Calculated properties

| crystal | space group | system | theory | result | experiment |
|---|---|---|---|---|---|
| CaCu2O3 | Cmmm | - | r²SCAN+U | maximum atomic magnetic moment μ_max 0.59 Bohr magnetons; saturation magnetization 0.00 T; FM stabilisation energy against the most favourable competing order -167 meV per magnetic atom | CaCu2O3 (Pmmn): ordered moment = 0.2 μB (for Cu) |
| Hf2NbC3 | P-3m1 | - | the Boltzmann equation for a metal (on r²SCAN's electron-phonon coupling, with PBEsol's spin-orbit correction) | conduction-electron mean free path at 300 K calculated with r2SCAN plus any correction for spin-orbit interaction 5.5 nm; phonon contribution to the electrical resistivity at 300 K at the r2SCAN level, with any spin-orbit coupling (SOC) correction included 27.13 μΩ·cm; ρ(300 K) for 8 nm × 8 nm wire (r2SCAN, SOC-corrected where applicable) 46.8 μΩ·cm; τ_Drude (300 K, r2SCAN, SOC-corrected where applicable) 7.9 fs; resistivity along the most resistive direction divided by that along the least resistive (r²SCAN, any spin-orbit correction included) 1.04; electrical resistivity due to phonon scattering at 300 K in the direction of highest conductivity (r²SCAN plus any spin-orbit coupling correction) 26.45 μΩ·cm | - |
| Y(OH)S | Pnma | - | TASK | excess of the minimum direct energy gap over Eg (DFT, TASK functional) 0.00 eV | - |
| Ca5TaN5 | Pbcm | - | DFT-r2SCAN | cell volume per atom 16.2 Å3/atom | - |
| TmCo2Ga3 | Cmcm | (100) facet | DFT-r2SCAN | surface energy per unit area 1.42 J m⁻² | - |
| Y2Cu2Sn | Cmmm | - | DFT-r2SCAN | spin polarization of the current (negative for minority spin) 0.00 %; lowest intraband plasma frequency over all polarization directions 3.16 eV; maximum plasma frequency over all directions 5.66 eV; ρ0λ 14.2 10⁻¹⁶ Ω m²; ρλ along the best axis 9.0 10⁻¹⁶ Ω m²; product of bulk resistivity and mean free path along the least favourable axis 21.5 10⁻¹⁶ Ω m² | - |
| Y3SnC | Pm-3m | - | Meep, on r²SCAN | photomask dense-line image contrast 94.4 %; mask ΔBF between two pitches 12.7 nm | - |
| orthorhombic CrVO4 | - | - | DFT-r2SCAN | total magnetic moment per atom 0.00 μ_B/atom | - |